Relaxed structures from a DFT study of In2O3 (Ia-3) with Bi on 1.56% of the In sites (4.8×10²⁰ cm⁻³); periodic array of neutral dopants, site beside 6 O, at the undoped r2SCAN lattice

They can include metastable forms, forms that only their symmetry keeps from distorting, and reference structures, such as a clean host or a free molecule. Many lattices were held, and may come from another functional.

A doped cell (1 Bi, 63 In and 96 O atoms), relaxed in r2SCAN on the undoped crystal's lattice:
160
Lattice="0 10.1568 10.1568 10.1568 0 10.1568 10.1568 10.1568 0" pbc="T T T"
Bi 0 0 0
In 5.078 5.078 0
O 8.641 8.768 1.076
O 6.036 6.489 1.348
O 3.74 4.108 1.424
In 7.267 5.069 2.543
In 7.917 10.186 2.584
In 5.077 7.615 2.884
In 10.148 12.718 2.9
O 11.49 11.13 3.64
O 4.108 1.424 3.74
O 6.041 3.652 3.738
O 3.738 6.041 3.652
O 6.406 9.185 3.671
O 9.183 8.738 3.763
O 1.424 3.74 4.108
O 6.504 6.42 4.112
O 8.733 11.503 4.136
In 5.078 0 5.078
In 7.615 2.884 5.077
In 0 5.078 5.078
In 5.08 5.08 5.08
In 10.157 5.078 5.078
In 2.543 7.267 5.069
In 7.618 7.962 5.091
In 5.078 10.157 5.078
In 10.159 10.156 5.084
In 12.692 12.352 5.076
O 6.489 1.348 6.036
O 3.652 3.738 6.041
O 11.587 8.816 6.047
O 8.736 6.424 6.05
O 6.502 11.501 6.05
O 9.185 3.671 6.406
O 4.112 6.504 6.42
O 6.05 8.736 6.424
O 11.127 11.583 6.417
O 9.188 13.815 6.424
O 6.42 4.112 6.504
O 1.348 6.036 6.489
O 11.501 6.05 6.502
O 8.819 9.19 6.517
O 13.89 11.125 6.498
In 5.069 2.543 7.267
In 10.16 7.621 7.277
In 2.884 5.077 7.615
In 7.962 5.091 7.618
In 7.277 10.16 7.621
In 12.354 10.158 7.618
In 17.413 10.166 7.595
In 7.962 15.238 7.622
In 10.186 2.584 7.917
In 5.091 7.618 7.962
In 15.238 7.622 7.962
In 10.156 12.696 7.96
O 8.768 1.076 8.641
O 11.503 4.136 8.733
O 6.424 6.05 8.736
O 3.763 9.183 8.738
O 13.897 9.186 8.73
O 8.816 11.131 8.736
O 11.497 14.266 8.727
O 9.19 6.517 8.819
O 1.076 8.641 8.768
O 11.131 8.736 8.816
O 6.047 11.587 8.816
O 16.177 11.581 8.811
O 14.263 13.811 8.812
O 9.184 16.674 8.824
O 8.738 3.763 9.183
O 3.671 6.406 9.185
O 13.815 6.424 9.188
O 6.517 8.819 9.19
O 16.674 8.824 9.184
O 11.578 11.498 9.182
O 8.73 13.897 9.186
In 12.718 2.9 10.148
In 17.729 12.396 10.128
In 5.078 5.078 10.157
In 10.156 5.084 10.159
In 7.621 7.277 10.16
In 2.584 7.917 10.186
In 12.696 7.96 10.156
In 5.084 10.159 10.156
In 10.157 10.157 10.157
In 15.229 10.154 10.158
In 7.618 12.354 10.158
In 12.692 13.037 10.153
In 10.158 15.229 10.154
In 7.595 17.413 10.166
O 11.583 6.417 11.127
O 8.736 8.816 11.131
O 3.64 11.49 11.13
O 13.797 11.494 11.124
O 6.498 13.89 11.125
O 16.643 13.907 11.129
O 11.575 16.551 11.131
O 11.13 3.64 11.49
O 6.05 6.502 11.501
O 4.136 8.733 11.503
O 14.266 8.727 11.497
O 9.182 11.578 11.498
O 19.238 11.672 11.546
O 11.124 13.797 11.494
O 8.816 6.047 11.587
O 11.498 9.182 11.578
O 6.417 11.127 11.583
O 16.551 11.131 11.575
O 13.89 14.263 11.577
O 8.811 16.177 11.581
O 11.546 19.238 11.672
In 10.158 7.618 12.354
In 5.076 12.692 12.352
In 15.223 12.696 12.352
In 10.128 17.729 12.396
In 12.352 5.076 12.692
In 2.9 10.148 12.718
In 7.96 10.156 12.696
In 13.037 10.153 12.692
In 12.352 15.223 12.696
In 17.429 15.237 12.699
In 10.153 12.692 13.037
In 15.245 17.77 13.047
O 6.424 9.188 13.815
O 11.494 11.124 13.797
O 8.812 14.263 13.811
O 18.966 14.277 13.824
O 13.893 16.202 13.81
O 11.125 6.498 13.89
O 9.186 8.73 13.897
O 14.263 11.577 13.89
O 16.202 13.81 13.893
O 11.129 16.643 13.907
O 13.811 8.812 14.263
O 8.727 11.497 14.266
O 11.577 13.89 14.263
O 16.662 16.576 14.272
O 13.824 18.966 14.277
In 7.622 7.962 15.238
In 10.154 10.158 15.229
In 12.696 12.352 15.223
In 17.77 13.047 15.245
In 15.234 15.234 15.234
In 12.699 17.429 15.237
O 11.581 8.811 16.177
O 13.81 13.893 16.202
O 18.889 16.574 16.206
O 13.907 11.129 16.643
O 11.131 11.575 16.551
O 14.272 16.662 16.576
O 16.206 18.889 16.574
O 8.824 9.184 16.674
O 16.576 14.272 16.662
In 10.166 7.595 17.413
In 15.237 12.699 17.429
In 12.396 10.128 17.729
In 13.047 15.245 17.77
O 16.574 16.206 18.889
O 14.277 13.824 18.966
O 11.672 11.546 19.238
